Computed values

1. orthorhombic Sr2PdO3 (Immm, orthorhombic), [001] axis strained uniaxially by +1%: PET-OMat-S+D3(BJ) (machine-learned potential) energy relative to the unstrained cell 1.061 meV/atom, uniaxial stress, positive in tension 2.212 GPa
2. monoclinic indium(III) oxide (C2/m, monoclinic): WC computed smallest direct gap 0.650 eV; vs measured: In2O3 (cubic bixbyite, Ia-3): band gap 2.7 eV (single crystal, photoemission)
3. ordered MoSe1.75S0.25, freestanding sheet: PBE0@PBE computed band gap 2.72 eV
4. rhombohedral IrCo (R-3m, rhombohedral): optB88-vdW magnetic moment 0.00 μB per atom
5. monoclinic KLa2TaO6 (P21/c, monoclinic): MACE-MPA-0 (machine-learned potential) (remark: doubtful) shear modulus (Hill average) 44.67 GPa, Young's modulus (Hill average) 116.8 GPa, Poisson's ratio (Hill average) 0.308, longitudinal speed of sound in a polycrystal 5.202 km/s, transverse speed of sound in a polycrystal 2.742 km/s, elastic Debye temperature 357.8 K
6. GaAl3O6 (R3), +2% uniaxial strain along [11-20], other dimensions held: PET-OMAD-S (machine-learned potential) energy relative to the unstrained cell 4.665 meV/atom, uniaxial stress, positive in tension 8.318 GPa
7. tetragonal ordered HfGe0.5Si0.5O4 (I-4, tetragonal): r2SCAN meta-GGA formation energy -3.17 eV per atom
8. tetragonal SrAl4 (I4/mmm, tetragonal), +1.6% equibiaxial strain in (100), other strain components zero: DFT (PBEsol) lowest optical phonon at the zone centre (negative if imaginary) 62.76 cm⁻¹
9. orthorhombic sulfur (Pmma, orthorhombic): DFT (PBE) (remark: doubtful) volume 22.8 Å³ per atom; vs measured: S (Fddd): volume 25.52 Å³/atom (diffraction)
10. NiCdGe8 (C222): r2SCAN meta-GGA (remark: doubtful: it includes the strain energy of another functional's geometry) formation energy 0.29 eV per atom
11. tetragonal copper indium diselenide (P-4m2, tetragonal), at p = 2 GPa: DFT (PBEsol) volume 23.4 Å³ per atom; vs measured: CuInSe2 (I-42d) at ambient pressure: volume 24.30 Å³/atom (293 K, diffraction)
12. monoclinic ordered Hf0.5Zr0.5Ta1.5Nb0.5C3 (Cm, monoclinic), [001] axis strained uniaxially by +2.25%: r2SCAN meta-GGA volume 11.8 Å³ per atom